Simulation summary

Crystal & Space group & Functional & Formation energy [eV/atom] & experiment \\
\hline
TiGe (titanium germanide) & Pnma, no. 62 & DFT (r2SCAN) & -0.6 & - \\
Zr-Ni-Ir compound ZrNiIr & Imma, no. 74 & DFT (r2SCAN) & -0.7 & - \\
La2Ni3P4 (lanthanum nickel phosphide) & P-4m2, no. 115 & DFT (r2SCAN) & -1.1 & - \\
BaSr2Sb2O8 & R-3m, no. 166 & DFT (r2SCAN) & -2.3 & - \\
Fe-Ni compound Fe4Ni & I4/m, no. 87 & DFT (r2SCAN) & 0.0 & - \\
Cu2HgGeSeS3 & Cm, no. 8 & DFT (r2SCAN) & -0.4 & - \\
Ta-Mo-Fe compound Ta5Mo6Fe & Immm, no. 71 & DFT (r2SCAN) & -0.1 & - \\
HfFeSb (hafnium iron antimonide) & Pnma, no. 62 & DFT (r2SCAN) & -0.3 & - \\
Fe3Co4Ge (iron cobalt germanide) & P4/mmm, no. 123 & DFT (r2SCAN) & -0.2 & - \\
NaInO2 & R-3m & r2SCAN+rVV10 & -1.9 & - \\
AuBe5-type ZrNi5 & F-43m & DFT (r2SCAN) & -0.3 & formation enthalpy -210 kJ/mol \\
AlTaO4 & C2/m & DFT (r2SCAN) & -3.2 & - \\
Nb-Ru compound NbRu & P4/mmm, no. 123 & r2SCAN+rVV10 & -0.2 & - \\
Rb2LiCl3 (rubidium lithium chloride) & Cmcm, no. 63 & r2SCAN+rVV10 & -2.2 & - \\
rock-salt scandium arsenide & - & DFT (r2SCAN) & -1.6 & formation enthalpy -268 kJ/mol (298 K) \\
TaNbO4 (tantalum niobium oxide) & P2_1, no. 4 & DFT (r2SCAN) & -2.8 & - \\